With PBE+D3(BJ), we obtain for hexagonal ReMo3S8 [P-6m2, No. 187] a V/N of 17 Å³/atom.
Calculations on triclinic Na2H4NiSe2O10 [P-1, No. 2] (+2% (100) biaxial strain) with MACE-MPA-0 (machine-learned potential) yield a V/N of 12 Å³/atom.
Calculations on hexagonal Co3Ag [P-6m2, No. 187] with EAM (force field) yield a V/N of 13 Å³/atom.
Calculations on wurtzite SiGe [P6_3mc, No. 186] (uniaxial strain ∥ [1-100]: -1%) with r²SCAN yield a V/N of 21 Å³/atom.
Calculations on LaFeSi [P4/nmm] (-0.5% uniaxial strain along [110]) with MACE-MPA-0 (machine-learned potential) yield a V/N of 20 Å³/atom.
Calculations on orthorhombic SnSi3 [Fmm2, No. 42] with rSCAN yield a V/N of 25 Å³/atom.
Calculations on trigonal NbMoS3Se [P3m1, No. 156] (+2.4% (10-10) biaxial strain) with rev-vdW-DF2 yield a V/N of 20 Å³/atom.
Calculations on tetragonal CsSnIBr2 [P4/mmm, No. 123] (uniaxial strain ∥ [110]: +1%) with PBE yield a V/N of 44 Å³/atom.
Measurements on unstrained CoFe (Pm-3m) find a volume of 11.66 Å³/atom (diffraction). With SCAN, we obtain for CoFe [Cmmm] (-0.5% uniaxial strain along [001]) a V/N of 11 Å³/atom.
With r²SCAN, we obtain for monoclinic Mg2Cd2SeTe3 [Cm, No. 8] (uniaxial strain ∥ [001]: -0.8%) a V/N of 33 Å³/atom.
Calculations on monoclinic Ta3NbCN3 [Cm, No. 8] (external pressure of 3 GPa) with PBEsol yield a V/N of 13 Å³/atom.
Calculations on TiSi2TaC4 [P3m1] (+1.6% biaxial strain in the (11-20) plane) with PBE yield a V/N of 12 Å³/atom.
In experiments on TiRh (P4/mmm), the volume is 14.95 Å³/atom (diffraction). With revTPSS, we obtain for TiRh [P4/mmm] a V/N of 15 Å³/atom.
With PBEsol, we obtain for Al2InGa3As6 [P31m] (+0.8% biaxial strain in the (0001) plane) a V/N of 24 Å³/atom.
Calculations on cubic TaRu3 [Pm-3m, No. 221] (uniaxial strain ∥ [110]: +0.5%) with PBEsol yield a V/N of 14 Å³/atom.
Calculations on trigonal Ga2AlAs3 [P3m1, No. 156] with PET-OMAD-S (machine-learned potential) yield a V/N of 23 Å³/atom.